Q: What does GGA-PBEsol give for a sheet of CGe₁₀P₁₂Si?
A: The CBM depth below vacuum is 4.5 eV.

Q: What does HSE06+D3(BJ) give for the (010) surface of Ga4AsSb3 (Cm) (10.6 Å film)?
A: The CBM depth below vacuum is 3.9 eV.

Task: estimate the revPBE result for rock-salt calcium telluride(110) (d_slab = 20.0 Å).
Answer: CBM depth below vacuum 2.9 eV
Experimentally, CaTe (Fm-3m) has an electron affinity of 3.53 eV (temperature dependence of conductivity and thermionic emission).

Task: estimate the r²SCAN result for trigonal CGeSi₂(112̄0) (P3m1) (d_slab = 8.5 Å).
Answer: CBM depth below vacuum 4.4 eV

Q: What does r²SCAN give for a sheet of monoclinic BiSb₅Te₉ (Cm) (1-layer)?
A: The CBM depth below vacuum is 4.2 eV.

Task: estimate the GGA-PBEsol result for a (001) film of ZnF₂ (zinc difluoride) (around 8 angstroms thick, outermost zinc swapped out for mercury) (remark: doubtful).
Answer: CBM depth below vacuum 4.6 eV

Q: What does HSE06@PBE give for monoclinic Al₂GeO₇Si(010) (Cm) (d_slab = 11.8 Å)?
A: The CBM depth below vacuum is 3.7 eV.

Task: estimate the GGA-PBE result for the (11-20) surface of AlBNP (P3m1) (9.5 Å film).
Answer: CBM depth below vacuum 3.4 eV

Task: estimate the r²SCAN result for a sheet of trigonal HfSSe (P3m1) (5-layer stack) (remark: doubtful).
Answer: CBM depth below vacuum 5.0 eV

Q: What does PBE0@PBE give for monoclinic O₆Si₂SnZn(001) (C2/c) (d_slab = 7.7 Å)?
A: The CBM depth below vacuum is 2.6 eV.

Task: estimate the HSE06@PBE result for tetragonal GaIn₂P₃(100) (I4̄m2) (d_slab = 8.1 Å).
Answer: CBM depth below vacuum 3.7 eV

Task: estimate the HSEsol result for a sheet of GeS₄Se₄Sn₃ (remark: doubtful).
Answer: CBM depth below vacuum 5.5 eV